First-principles data

According to DFT (PBEsol), AuPdSn₂ intermetallic [No. 162] (at 2 GPa) has a volume of 20.6 Å³/atom.

According to DFT (PBE), ordered InCl₀.₅I₀.₅ [No. 123] has a volume of 39.5 Å³/atom.

According to PET-OMat-S+D3(BJ) (machine-learned potential), lithium formate monohydrate (LiCH₃O₃) (at 4 GPa) has a volume of 8.2 Å³/atom.

At the DFT-LDA level, La₂Ag₄ZnPb intermetallic [No. 166] shows a volume of 21.5 Å³/atom.

At the vdW-DF-cx level, AuGa₃ intermetallic [No. 223] (at 5 GPa) shows a volume of 17.2 Å³/atom.

According to SevenNet-l3i5 (machine-learned potential), ordered Zr₀.₇₅Hf₀.₂₅O₂ [No. 215] has a volume of 11.5 Å³/atom.

At the PBE+D3(BJ) level, SnOS [No. 115] shows a volume of 18.8 Å³/atom.

As measured, unstrained VNi2 (Immm) has a volume of 11.57 Å³/atom (diffraction). According to MACE-MPA-0 (machine-learned potential), Pt2Mo-type VNi₂ (-2% uniaxial strain along [010]) has a volume of 11.5 Å³/atom.

As measured, unstrained PtSb (P63/mmc) has a volume of 20.20 Å³/atom (diffraction). At the PET-OMAD-S (machine-learned potential) level, stumpflite (PtSb) (-1% biaxial strain in the (0001) plane) shows a volume of 20.4 Å³/atom.

According to PBE+D3(BJ), SnZr₃S₂Se₆ [No. 6] has a volume of 24.2 Å³/atom.

According to MACE-MPA-0 (machine-learned potential), Co₂NiPtGe₂Si₂ [No. 25] (remark: doubtful) has a volume of 13.1 Å³/atom.

At the DFT (PBE) level, TaAl intermetallic [No. 12] shows a volume of 17.0 Å³/atom.